Simulation summary

HfS (P63mc) by DFT-PBEsol → average volume per atom 20 Å³/atom
hexagonal Gd2O3, +2.25% shear strain between [1-100] and [0001] by PBEsol+SOC → maximum local spin moment 6.736 μB, maximum absolute site-resolved orbital moment m_orb 0.016 μB
Sr2PtZn (R3m) by DFT (LDA) → average volume per atom 31 Å³/atom
B3AlP3As (Amm2), at 4.5 GPa by DFT-HSE06 → average volume per atom 14 Å³/atom
AlB2N3 (P3m1), -0.5% uniaxial strain along [11-20] by DFT-r2SCAN → average volume per atom 7 Å³/atom
K2ScF5 (P4/mmm) by DFT-r2SCAN → theoretical density 2.435 g/cm3, mean NN distance 2.229 Å, cell length a 6.085 Å, unit-cell parameter c 4.018 Å, ⟨d⟩ from the Sc site to its 6 NNs 1.993 Å
BaY (P63/mmc) by DFT-PBEsol → D(E) averaged from about 0.2 eV below to about 0.2 eV above E_F 1.518 states/eV per atom, direction-averaged ω_p 2.956 eV, ab-plane unscreened plasma frequency 3.152 eV, bare c-axis plasma frequency ω_p,c 2.520 eV, ⟨ρλ⟩ (orientational average) 17.43 10⁻¹⁶ Ω m², in-plane ρ_0 × λ (⊥ c) 15.81 10⁻¹⁶ Ω m²
Ti4CrC4 (I4/m) by DFT-PBEsol → average volume per atom 11 Å³/atom
SnO2 (Pbca) by DFT-PBEsol → average volume per atom 13 Å³/atom [lab value: SnO2 (P42/mnm): volume 11.92 Å³/atom (diffraction)]
ScNiAs (F-43m), -0.5% biaxial strain in the (001) plane by DFT-r2SCAN → theoretical density 6.120 g/cm3, mean NN distance 2.506 Å, shortest bond length from As to its first coordination sphere 2.506 Å, d_max from As to its first coordination shell 2.506 Å, relative change in the (001) interplanar spacing 0.368 %
Ir3Si2 (C2/m) by DFT-r2SCAN → average volume per atom 14 Å³/atom
ordered NbGe0.75Sn0.25 (Pm) by DFT (LDA) → formation energy from the elements 0.0 eV/atom